DFT results

NbMo₅Si₂ (P-4m2) by r2SCAN => bulk modulus B0 252 GPa
magnesium acetylide (P4₂/mnm) by r2SCAN => heat of formation 0.3 eV per atom [experiment: formation enthalpy = 87.86 kJ/mol (tetragonal, 298.15 K)]
K₅LiIn₂NHS₅ (P1) by r2SCAN+rVV10 => net spin moment 0.0 Bohr magnetons per atom
Zr₂Sb (I4/mmm), Oᵢ defect by r2SCAN (remark: in a cell of 12 atoms) => binding energy Eb of one inserted O atom 4.45 eV, volume change on inserting one O atom 5.8 Å^3
potassium fluoride (P6₃/mmc) by r2SCAN+rVV10 => mean atomic volume 18 Å³ per atom [experiment: KF (Fm-3m): volume = 19.11 Å³/atom (diffraction)]
SrSmInSeS₃ (Pnma) by r2SCAN+rVV10 => heat of formation -1.8 eV per atom
Hf₂Ge₃Si (Amm2), (102) slab by r2SCAN (remark: on the Si side of (102), next to Hf and Si) => r2SCAN activation energy for H₂ dissociation from the gas phase 0.32 eV, Ea(H₂* dissociation, r2SCAN) 0.40 eV, r2SCAN TS energy for H₂ dissociation relative to the gas-phase molecule and clean surface 0.32 eV
LiSr₂TaO₅ (Imma), (001) slab by r2SCAN => surface energy γ 1.2 J/m2
LiGdMo2O8 (P2/c) by r2SCAN => elastic shear modulus 34 GPa, elastic modulus 90 GPa
ScB4 (P4/mbm), (221) surface by r2SCAN => surface energy γ 1.7 J/m2
Be₄TeSe₃ (R3m) by r2SCAN+rVV10 => heat of formation -0.8 eV per atom
Sr₂HgO₃ (R-3m) by r2SCAN+rVV10 => net spin moment 0.0 Bohr magnetons per atom